First-principles data

Q: What does r2SCAN meta-GGA give for Zn substituting for Ni in hcp Ni [P63/mmc] (1 in 36)?
A: The a-axis lattice constant is 2.451 Å, the lattice constant c is 4.063 Å, the average nearest-neighbor distance at the 12-coordinate dopant site is 2.478 Å and the change in average atomic volume is 0.393 %.

Experiment gives Mn (cubic) a density of 7.47 g/cm³ (293 K).
Task: estimate the GGA-PBEsol result for Mn [R3̄m, no. 166].
Answer: a-axis lattice constant 2.454 Å, lattice constant c 17.82 Å, density 8.834 g/cm³, mean nearest-neighbor separation 2.433 Å and closest atom–atom distance 2.432 Å

Q: What does r2SCAN meta-GGA give for In-site Ge (Ge_{In}) (site 1 of 3) in ordered Sc₀.₂In₀.₆Ga₀.₂N [Imm2, no. 44] (1/15 substitution)?
A: The a-axis lattice constant is 3.431 Å, the lattice parameter b is 3.441 Å, the lattice constant c is 24.25 Å, the average nearest-neighbor distance at the 4-coordinate dopant site is 1.895 Å and the change in average atomic volume is -1.016 %.

Task: estimate the r2SCAN meta-GGA result for Sc-site Ca (Ca_{Sc}) in AlB2-type ScB₂ (1/8 substitution).
Answer: a-axis lattice constant 3.159 Å, lattice constant c 3.576 Å, average nearest-neighbor distance at the 12-coordinate dopant site 2.601 Å and change in average atomic volume 2.488 %

Q: What does r2SCAN meta-GGA give for Ag substituting for Nb in NbIr3 [Pm-3m] (12.5% Ag)?
A: The a-axis lattice constant is 3.905 Å, the average nearest-neighbor distance at the 12-coordinate dopant site is 2.792 Å and the change in average atomic volume is 0.076 %.

Task: estimate the r2SCAN meta-GGA result for Pt substituting for Rh in CdRh2O4 [I41/amd] (1 in 8).
Answer: a-axis lattice constant 6.263 Å, lattice constant c 8.840 Å, average nearest-neighbor distance at the 6-coordinate dopant site 2.078 Å and change in average atomic volume 1.237 %

Task: estimate the r2SCAN meta-GGA result for Nb-site Sb (Sb_{Nb}) (8-fold site) in Nb₅Si₃ [P6₃/mcm, no. 193] (1/20 substitution).
Answer: a-axis lattice constant 7.583 Å, lattice constant c 5.259 Å, average nearest-neighbor distance at the 8-coordinate dopant site 2.742 Å and change in average atomic volume 0.849 %

Q: What does GGA-PBEsol give for Sn-site Sb (Sb_{Sn}) in ordered BaIrSn₀.₅Si₀.₅ [P4mm, no. 99] (1/4 substitution)?
A: The a-axis lattice constant is 4.215 Å, the lattice constant c is 9.594 Å, the average nearest-neighbor distance at the 4-coordinate dopant site is 2.615 Å and the change in average atomic volume is 7.273 %.

Q: What does r2SCAN meta-GGA give for GaB₂As₃ [Cm, no. 8]?
A: The a-axis lattice constant is 6.245 Å, the lattice parameter b is 10.75 Å, the lattice constant c is 3.561 Å, the density is 5.346 g/cm³, the mean nearest-neighbor separation is 2.137 Å and the mean bond length at the Ga site for 4-fold coordination is 2.395 Å.

Q: What does r2SCAN meta-GGA give for Al-site Zn (Zn_{Al}) in AlB₂N₃ [P6₃mc, no. 186] (doped with 12.5% zinc)?
A: The a-axis lattice constant is 2.736 Å, the lattice constant c is 13.70 Å, the average nearest-neighbor distance at the 4-coordinate dopant site is 1.885 Å and the change in average atomic volume is 0.032 %.

Q: What does r²SCAN+D3(BJ) give for Te-site Se (Se_{Te}) (site 4 of 4) in HfSnTe₄ [Cmc2₁, no. 36] (1/24 substitution)?
A: The a-axis lattice constant is 4.053 Å, the lattice parameter b is 16.42 Å, the lattice constant c is 11.42 Å, the average nearest-neighbor distance at the 3-coordinate dopant site is 2.689 Å and the change in average atomic volume is -0.388 %.

Task: estimate the r2SCAN meta-GGA result for Hf₃CSb [Cmcm, no. 63].
Answer: a-axis lattice constant 3.525 Å, lattice parameter b 11.49 Å and lattice constant c 8.881 Å

Task: estimate the r2SCAN meta-GGA result for TiVCrMn [F4̄3m, no. 216].
Answer: a-axis lattice constant 5.856 Å

Q: What does HSE06 hybrid DFT give for Mg₂AsN₃ [Cmc2₁, no. 36]?
A: The a-axis lattice constant is 9.922 Å, the lattice parameter b is 5.739 Å and the lattice constant c is 5.021 Å.

Task: estimate the r2SCAN meta-GGA result for As-site Mg (Mg_{As}) (next to 3 Pd and 6 Y) in YPdAs [P31m, no. 157] (1/9 substitution).
Answer: a-axis lattice constant 7.109 Å, lattice constant c 4.028 Å, average nearest-neighbor distance at the 9-coordinate dopant site 2.895 Å and change in average atomic volume 1.467 %

Q: What does HSE06 hybrid DFT give for Se-site As (As_{Se}) (site 1 of 3) in Cs₂GeSe₃ [C2/m, no. 12] (1/18 substitution)?
A: The a-axis lattice constant is 14.67 Å, the lattice parameter b is 7.529 Å, the lattice constant c is 10.66 Å, the average nearest-neighbor distance at the 2-coordinate dopant site is 2.444 Å and the change in average atomic volume is 0.471 %.

Task: estimate the r2SCAN meta-GGA result for Cl substituting for O (4-fold site) in TiTa3O6 [R-3] (1 in 24).
Answer: a-axis lattice constant 7.968 Å, lattice constant c 14.56 Å, average nearest-neighbor distance at the 4-coordinate dopant site 2.620 Å and change in average atomic volume 2.103 %

Task: estimate the r2SCAN meta-GGA result for C-site Si (Si_{C}) in Nb₈CN₄ [P4/mmm, no. 123] (1/4 substitution).
Answer: a-axis lattice constant 4.394 Å, lattice constant c 8.809 Å, average nearest-neighbor distance at the 6-coordinate dopant site 2.344 Å and change in average atomic volume 1.706 %

Q: What does r2SCAN meta-GGA give for Al-site Cu (Cu_{Al}) in β-Al₂TiO₅ [Cmcm, no. 63] (1/12 substitution)?
A: The a-axis lattice constant is 3.588 Å, the lattice parameter b is 9.344 Å, the lattice constant c is 9.786 Å, the average nearest-neighbor distance at the 6-coordinate dopant site is 2.003 Å and the change in average atomic volume is 1.033 %.

Q: What does r2SCAN meta-GGA give for Pd-site In (In_{Pd}) in PdNiGe [P4/nmm, no. 129] (doped with 25% indium)?
A: The a-axis lattice constant is 3.792 Å, the lattice constant c is 6.021 Å, the average nearest-neighbor distance at the 13-coordinate dopant site is 2.917 Å and the change in average atomic volume is 6.952 %.

Q: What does r2SCAN meta-GGA give for CrRu₃ [P6₃/mmc, no. 194]?
A: The a-axis lattice constant is 5.352 Å, the lattice constant c is 4.201 Å, the density is 11.32 g/cm³, the mean nearest-neighbor separation is 2.589 Å and the mean bond length at the Cr site for 12-fold coordination is 2.633 Å.

Q: What does GGA-PBEsol give for Nb-site Ba (Ba_{Nb}) in ilmenite-type LiNbO₃ (1/8 substitution)?
A: The a-axis lattice constant is 5.294 Å, the lattice constant c is 14.39 Å, the average nearest-neighbor distance at the 6-coordinate dopant site is 2.618 Å and the change in average atomic volume is 5.387 %.

Q: What does r2SCAN meta-GGA give for Se-site I (I_{Se}) (site 1 of 2) in Zr₆C₂NSe₃ [C2/m, no. 12] (1/9 substitution)?
A: The a-axis lattice constant is 6.062 Å, the lattice parameter b is 10.51 Å, the lattice constant c is 6.633 Å, the average nearest-neighbor distance at the 6-coordinate dopant site is 2.941 Å and the change in average atomic volume is 1.613 %.

Task: estimate the GGA-PBEsol result for Fe substituting for Nb in NbS [P-6m2] (12.5% Fe).
Answer: a-axis lattice constant 3.277 Å, lattice constant c 3.266 Å, average nearest-neighbor distance at the 6-coordinate dopant site 2.450 Å and change in average atomic volume -0.811 %

Q: What does r²SCAN+D3(BJ) give for Sn-site Hf (Hf_{Sn}) in TiSnSe₄ [P1̄, no. 2] (1/4 substitution)?
A: The a-axis lattice constant is 3.687 Å, the lattice parameter b is 6.470 Å, the lattice constant c is 12.71 Å, the average nearest-neighbor distance at the 6-coordinate dopant site is 2.660 Å and the change in average atomic volume is -0.150 %.

Task: estimate the GGA-PBEsol result for NiMn2Te4 [I41/amd].
Answer: a-axis lattice constant 7.594 Å and lattice constant c 10.72 Å

Experimentally, SrZnO2 (Pnma) has a = 5.84, b = 3.35, c = 11.37 Å (diffraction, on the paper's own axes).
Q: What does HSE06 hybrid DFT give for SrZnO₂ [Pnma, no. 62]?
A: The a-axis lattice constant is 5.848 Å, the lattice parameter b is 3.334 Å, the lattice constant c is 11.33 Å, the density is 5.562 g/cm³, the mean nearest-neighbor separation is 2.115 Å and the closest atom–atom distance is 1.950 Å.

Q: What does r²SCAN+rVV10 give for SnGeSe₃ [P3̄1m, no. 162]?
A: The a-axis lattice constant is 6.667 Å and the lattice constant c is 6.764 Å.

When SrAl2H2 (P-3m1) is measured, a = 4.525, c = 4.721 Å (diffraction).
Task: estimate the GGA-PBEsol result for SrAl₂H₂ [P3̄m1, no. 164].
Answer: a-axis lattice constant 4.505 Å, lattice constant c 4.541 Å, density 2.987 g/cm³, mean nearest-neighbor separation 1.909 Å and closest atom–atom distance 1.729 Å

Task: estimate the r2SCAN meta-GGA result for Ge-site Si (Si_{Ge}) in BaMg₂Zn₂Ge₂ [R3̄m, no. 166] (1/8 substitution).
Answer: a-axis lattice constant 4.471 Å, lattice constant c 26.31 Å, average nearest-neighbor distance at the 7-coordinate dopant site 2.790 Å and change in average atomic volume -0.466 %

Q: What does r2SCAN meta-GGA give for LaRh2P2 [Cmme]?
A: The a-axis lattice constant is 5.937 Å, the lattice parameter b is 5.944 Å and the lattice constant c is 9.611 Å.

Task: estimate the r2SCAN meta-GGA result for Rb-site Sr (Sr_{Rb}) in Rb₂Ag₂HfS₄ [C222, no. 21] (1/8 substitution).
Answer: a-axis lattice constant 6.059 Å, lattice parameter b 13.51 Å, lattice constant c 6.066 Å, average nearest-neighbor distance at the 18-coordinate dopant site 3.865 Å and change in average atomic volume -0.440 %